formula	space group	case	experiment	functional	remark	result
RbYIn2F6	R3	-	-	HSE06	doubtful	theoretical minimum direct band gap 4.418 eV
CdTlPSe	R3m	-	-	mBJ	-	hole effective mass m_h* harmonically averaged over directions 0.206 m₀
CsAlSi	P-6m2	-	-	TASK	-	electron band mass 0.27 m₀
V3TaRu2	P4/mmm	-	-	PET-OMAD-S (machine-learned potential)	-	atomic volume 14 Å3/atom
Hf2MnAu	P4/mmm	-	-	HSE12s	-	C13 130.1 GPa; C33 212.1 GPa; C44 95.98 GPa; Poisson's ratio (Voigt–Reuss–Hill average) 0.295; longitudinal wave velocity of the polycrystalline aggregate 4.258 km/s; polycrystalline shear wave velocity 2.296 km/s
In3BP4	R3m	on the lattice of Ga3BP4	-	AM05	-	N(E) within ~0.2 eV of E_F 0.056 states/eV per atom
ordered CdS0.25Te0.75	Pmm2	-	-	LDA	-	theoretical minimum direct band gap 0.233 eV
Al2NP	R3m	pressurized to 2.5 GPa	-	HSE06	-	atomic volume 15 Å3/atom
aluminum selenide (Al2Se3)	Cc	-	formation enthalpy = -569 kJ/mol (298 K, thermochemical tables)	AM05	-	heat of formation -0.8 eV atom⁻¹
ordered Hf1.5Ti0.5Pd	P4mm	(001)-plane biaxial strain: -0.8%	-	r2SCAN	-	atomic volume 18 Å3/atom
β-tin	-	+1.5% axial strain along [100] at fixed cross-section	-	r2SCAN	-	N(E) within ~0.2 eV of E_F 0.452 states/eV per atom; mean Fermi speed 13.10 10⁵ m/s; ΔE vs. the undeformed cell 1.561 meV atom⁻¹; σ (uniaxial, tension positive) 1.204 GPa
NiPt3	Pmmm	on the lattice of NiCu3	-	r2SCAN	-	N(E) within ~0.2 eV of E_F 1.282 states/eV per atom
LiPd2Au9	P-3m1	-	-	r²SCAN+rVV10	-	heat of formation -0.2 eV atom⁻¹
CdZn4S3Te2	R3m	pressurized to 2 GPa	-	HSE06	-	theoretical energy gap 1.3 eV
cuprous aluminum tetrachloride (CuAlCl4)	I-4	-	CuAlCl4 (Pna21): volume = 25.06 Å³/atom (293 K, diffraction)	vdW-DF-cx	-	atomic volume 23 Å3/atom
Hf2N2S	Immm	-3.6% uniaxial strain parallel to [010]	-	LDA	-	atomic volume 16 Å3/atom
cinnabar (mercury sulfide)	P3221	+3% equibiaxial strain in (0001), other strain components zero	unstrained HgS (P3121): highest zone-centre phonon = 342 cm⁻¹ (Raman and infrared spectroscopy)	PET-OMAD-S+D3(BJ) (machine-learned potential)	without LO-TO splitting	highest phonon wavenumber at q = 0 (without LO–TO splitting) 329 cm^-1
HfSn3SSe7	P3m1	(0001)-plane biaxial strain: -2.4%	-	r²SCAN+D3(BJ)	-	ΔE vs. the undeformed cell 13.68 meV atom⁻¹; mean in-plane stress σ_∥ (positive = tensile) -3.724 GPa
ScInW2O8	P-3m1	pressurized to 8 GPa	-	r2SCAN	-	ε(0) 11
GaAl3PAs3	Pm	-	-	TASK	-	theoretical minimum direct band gap 2.385 eV
Pb3ZnSe2Te2	R-3m	-	-	HSE03	-	atomic volume 29 Å3/atom
Ga2AlSb3	I-4m2	+3.6% uniaxial strain parallel to [100]	-	r2SCAN	-	atomic volume 30 Å3/atom
GeSSe	I212121	-	-	PBEsol	-	bulk modulus 20 GPa
magnesium hexafluorotitanate (MgTiF6)	Fm-3m	in the unit cell of MgHfF6	-	HSE06	-	theoretical energy gap 6.6 eV
RuPdP	F-43m	-	-	SOGGA	-	C44 63.30 GPa; Poisson's ratio (Voigt–Reuss–Hill average) 0.325; longitudinal wave velocity of the polycrystalline aggregate 6.301 km/s; polycrystalline shear wave velocity 3.207 km/s; Debye temperature from elastic constants 444.5 K
Fe3Mo3Ge2	R32	-	-	PBEsol	-	atomic volume 13 Å3/atom
Cs2CaCl2I2	I4/mmm	-	-	MACE-MPA-0 (machine-learned potential)	-	atomic volume 42 Å3/atom
B2 PdIn	-	+1.5% uniaxial strain parallel to [111]	-	SOGGA	without LO-TO splitting	highest phonon wavenumber at q = 0 (without LO–TO splitting) 156 cm^-1
MnSnS4	P2/m	applied [010]–[001] shear of +3%	-	r²SCAN+rVV10	-	net spin moment 0.5 μB per atom
CSi4	C2/m	-	-	LDA	-	N(E) within ~0.2 eV of E_F 0.096 states/eV per atom
Mg2PtRhCu4	I4/mmm	-	-	MS-B86bl	-	heat of formation -0.3 eV atom⁻¹
MoCr7	I4/mmm	+2% equibiaxial strain in (001), other strain components zero	-	SCAN+rVV10	-	N(E) within ~0.2 eV of E_F 0.623 states/eV per atom; ΔE vs. the undeformed cell 19.09 meV atom⁻¹; mean in-plane stress σ_∥ (positive = tensile) 12.58 GPa